First-principles data

At the LDA level, cubic FeNi (Pm-3m) shows a net spin moment of 1.68 μ_B/atom. Experiment gives FeNi (alloy, Fm-3m) a saturation moment per atom of 1.64 μB (magnetic induction).
According to SevenNet-0 (machine-learned potential), monoclinic Rb4Pd3Ni3S8 (C2) (-1% equibiaxial strain in (001)) has an atomic volume of 24.5 Å³/atom.
According to MACE-MPA-0 (machine-learned potential), Al6P2NAs3 (P31m) has an atomic volume of 19.7 Å³/atom.
At the LDA level, monoclinic Sc2AlN3 (C2/c) (+0.5% equibiaxial strain in (100)) shows a calculated energy band gap of 0.38 eV.